{"compound": "PbSi5C6", "space_group": "#6", "system": "neutral v_C (site 1 of 6), 24-atom supercell, referenced to the pure elements", "method": "PBEsol", "defect formation enthalpy ΔHf [eV]": 1.62}
{"compound": "(10-10) InGaS3 surface", "space_group": "#155", "system": "film 5.6 angstroms in thickness", "method": "PBE", "theoretical Eg [eV]": 1.94, "expt.": "bulk InGaS3 (P61): band gap = 2.73 eV (imaging spectroscopic ellipsometry)"}
{"compound": "CuO (copper(II) oxide)", "space_group": "#131", "method": "PBE", "length of lattice vector a [Å]": 2.943, "c-axis lattice parameter [Å]": 5.160}
{"compound": "(11-20) Pb5S2Se2Te surface", "space_group": "#166", "system": "film 8.6 angstroms in thickness", "method": "PBEsol", "average distance from each atom to its closest neighbor [Å]": 2.811, "slab thickness between the outermost nuclei [Å]": 7.079, "shortest interatomic distance [Å]": 2.727}